Computed values

compound	symmetry	case	theory	remark	result	lab value
B$_2$NbTa$_2$	P4/mbm	-	PET-OMat-S (machine-learned potential)	-	G$_{VRH}$ 157.9 GPa; aggregate Young's modulus Y (VRH) 391.8 GPa; single-crystal elastic constant C11 486.7 GPa; single-crystal elastic constant C12 121.2 GPa; single-crystal elastic constant C13 155.5 GPa; single-crystal elastic constant C33 430.2 GPa	-
AgLi$_2$Sn$_2$(001) surface	I4$_1$/amd	thickness t = 14.9 Å	PBE	-	N(E) within ~0.2 eV of E$_F$ 0.421 states/eV per atom	-
Hg$_2$SSe$_2$TeZn$_2$	R3m	-	SevenNet-l3i5 (machine-learned potential)	-	volume 28 Å³/atom	-
CdI2	R-3m	sheet, 3 layers	r²SCAN+rVV10	-	electron affinity χ 3.9 eV	-
α-Co	P6$_3$/mmc	substitutional Zn (ZnCo), 1 out of 36	PBEsol	-	N(E) within ~0.4 eV of E$_F$ 1.007 states/eV per atom; near-E$_F$ spin polarization -46.07 %; net spin magnetic moment per cell 54.65 Bohr magnetons; highest spin magnetic moment among all atomic sites 1.599 Bohr magnetons	-
B2CS	-	sheet	r²SCAN+rVV10	-	hole effective mass (harmonic mean over directions) 0.389 m_e	-
GeSi9C4	Cm	neutral C vacancy (site 4 of 4), 42-atom cell, from the pure elements	PET-OMAD-S (machine-learned potential)	-	formation enthalpy 0.2 eV	-
4H-SnS2	P63mc	Br substituting for S (site 1 of 2), 1 in 16	PBE+D3(BJ)	-	cell parameter a 3.690 Å; lattice parameter c 11.76 Å; average distance from the dopant site to its 3 nearest neighbors 2.864 Å; relative change in volume per atom 2.321 %	-
BFe(001) surface	Cmcm	thickness t = 7.4 Å	PET-OMat-S (machine-learned potential)	-	surface energy 3.0 J/m^2	-
tetragonal Cs$_{2}$TiBrICl$_{4}$	I4mm	(1 0 0) surface, thickness t = 7.4 Å	r2SCAN	-	IP 6.6 eV	-
IrRu	P$\bar{6}$m2	substitutional Fe on the Ru site (FeRu), 12.5% Fe doping	PBEsol	-	N(E) within ~0.4 eV of E$_F$ 0.951 states/eV per atom; near-E$_F$ spin polarization 4.58 %; net spin magnetic moment per cell 2.387 Bohr magnetons; highest spin magnetic moment among all atomic sites 2.277 Bohr magnetons	-
ScCd3	P63/mmc	(0001) surface, 9.6 Å film	r2SCAN	-	workfunction 4.0 eV	-
CdHgS$_2$(110) surface	Pmn2$_1$	thickness t = 14.6 Å	r2SCAN	-	surface energy 0.3 J/m^2	-
S$_3$TeW$_2$	P3m1	substitutional P on the S site (PS) (site 3 of 3), 1 out of 12	rev-vdW-DF2	-	cell parameter a 3.268 Å; lattice parameter c 12.62 Å; average distance from the dopant site to its 3 nearest neighbors 2.448 Å; relative change in volume per atom -0.750 %	-
CdCl2	-	Br substituting for Cl in a sheet, 1 in 24	r2SCAN	-	IP 8.3 eV	-
AlCu$_2$GaO$_4$	P$\bar{3}$m1	neutral Cu vacancy defect (VCu), supercell size: 32 atoms	AM05	-	computed width of the largest electronic gap close to E$_F$ 1.788 eV; computed HOMO-LUMO energy gap ΔE$_{HL}$ 0.000 eV	undoped CuAl0.5Ga0.5O2 (alloy, R-3m): band gap 2.84 eV (optical absorption)
CaClF(11$\bar{2}$0) surface	P6$_3$/mmc	thickness t = 7.9 Å	PBE	-	IP 7.1 eV	-
LiMnO$_4$P(100) surface	I$\bar{4}$	thickness t = 12.1 Å	LDA	-	electron affinity χ 4.4 eV	-
PbS$_2$(100) surface	I4/mcm	thickness t = 9.1 Å	PBEsol	-	electron affinity χ 4.4 eV	-
S$_3$Sb$_4$Te$_3$	Cm	-	PBEsol	-	formation enthalpy -0.2 eV per atom	-
AlCuTe$_2$(11$\bar{2}$0) surface	R$\bar{3}$m	thickness t = 7.9 Å	PBEsol	-	surface energy 0.4 J/m^2	-
As$_2$CSc$_2$Sr$_2$	P$\bar{6}$m2	substitutional Ge on the C site (GeC), 1 out of 4	LDA	-	N(E) within ~0.4 eV of E$_F$ 0.403 states/eV per atom	-
Cu$_2$Mg Laves phase	-	neutral O interstitial (O$_\text{i}$), 24-atom supercell, Mg-rich conditions	PBEsol	doubtful: it includes the strain energy of another functional's geometry	formation enthalpy -2.1 eV	-
β-Ga$_2$O$_3$(100) surface	C2/m	thickness t = 6.0 Å	PBE	-	IP 7.2 eV	-